DFT results

DFT-r2SCAN predicts that CdSnGeAsP (P1) has a volume per atom of 24.1 Å3/atom.
DFT-r2SCAN gives La3Ir2 (R-3) a volume per atom of 26.6 Å3/atom.
r2SCAN+rVV10 gives Rb3BP2 (C2/c) a volume per atom of 31.8 Å3/atom. Experiment gives it a volume of 32.33 Å³/atom (diffraction).
r2SCAN+rVV10 predicts that Sc5SbTe4 (R-3m) has a volume per atom of 25.3 Å3/atom.
DFT-PBEsol gives Sc5Ge4 (Pnma) a volume per atom of 19.1 Å3/atom.
DFT-r2SCAN gives Ta2SeS2 (P21/m) a volume per atom of 18.9 Å3/atom.
HSE06+D3 gives Ga7AlAs8 (F-43m) a volume per atom of 22.1 Å3/atom.
r2SCAN+rVV10 gives NaRhSe2 (R-3m) a volume per atom of 20.0 Å3/atom.
r2SCANh predicts that CaAg2Se2 (P-3m1) has a volume per atom of 23.2 Å3/atom.
vdW-DF3-opt2 gives rhombohedral NdOF a volume per atom of 14.9 Å3/atom. Experimentally, NdOF (R-3m) has a volume of 14.74 Å³/atom (diffraction).
r2SCAN+rVV10 predicts that Sc5TlGa2 (I4/mcm) has a volume per atom of 21.6 Å3/atom.
DFT-r2SCAN gives TbNiP2 (I-4m2) a volume per atom of 16.6 Å3/atom.
DFT-r2SCAN gives BaGeO3 (P21/c) a volume per atom of 16.6 Å3/atom.
DFT-r2SCAN predicts that Sr3Rh8B6 (Fmmm) has a volume per atom of 14.0 Å3/atom. In experiments on it, the volume is 13.92 Å³/atom (diffraction).
HSE06+D3 gives InGeTe3 (P-31m) a volume per atom of 29.7 Å3/atom.
DFT-r2SCAN gives Hf15MoO32 (P1) a volume per atom of 11.5 Å3/atom.
r2SCAN+rVV10 predicts that AgSbTe (Pnma) has a volume per atom of 32.6 Å3/atom.
DFT-r2SCAN gives ilmenite-type MgGeO3 (R-3) a volume per atom of 9.7 Å3/atom. In experiments on it, the volume is 9.67 Å³/atom (diffraction).
DFT-r2SCAN gives Mg3Nb2O8 (C2/m) a volume per atom of 11.7 Å3/atom.
DFT-r2SCAN predicts that TlDyTe4 (P4/nbm) has a volume per atom of 33.7 Å3/atom.
DFT-r2SCAN predicts that Dy2InTe (Cmcm) has a volume per atom of 28.3 Å3/atom.
DFT-r2SCAN predicts that Au2TlBi2 (C2/m) has a volume per atom of 27.7 Å3/atom.
DFT-r2SCAN gives Rh2GaGe2 (P-3m1) a volume per atom of 15.7 Å3/atom.
r2SCAN+rVV10 predicts that ZrCd7Sb16 (C2) has a volume per atom of 30.8 Å3/atom.
DFT-r2SCAN gives Ta4VGe3 (I4/mcm) a volume per atom of 15.8 Å3/atom.
DFT-r2SCAN gives Mg14AgAl (P4/mmm) a volume per atom of 21.4 Å3/atom.
DFT-r2SCAN gives AlSiO3 (P-31m) a volume per atom of 10.7 Å3/atom.
r2SCAN+rVV10 gives La2NiSb2 (P63/mmc) a volume per atom of 27.8 Å3/atom.
r2SCAN+rVV10 predicts that MnCr2O8 (C2/m) has a volume per atom of 12.2 Å3/atom.
r2SCAN+rVV10 predicts that Li2PdF6 (P42/mnm) has a volume per atom of 10.4 Å3/atom. Experiment gives Li2PdF6 (P21/c) a volume of 10.73 Å³/atom (diffraction).
DFT-HSE06 predicts that ZnGeAsP (I212121) has a volume per atom of 21.4 Å3/atom.
r2SCAN+rVV10 gives LiCdInSe3 (Cm) a volume per atom of 26.6 Å3/atom.